When alpha-BiB3O6 in C2 is calculated with r2SCAN+SOC, the r2SCAN gap with the coupling is 4.00 eV. As measured, BiB3O6 (C2) has a band gap of 4.55 eV (single crystal).
When Cs2KMnCl6 in I4/mmm, #139 is calculated with r2SCAN+U+rVV10, the volume is 30.1 Å³ per atom.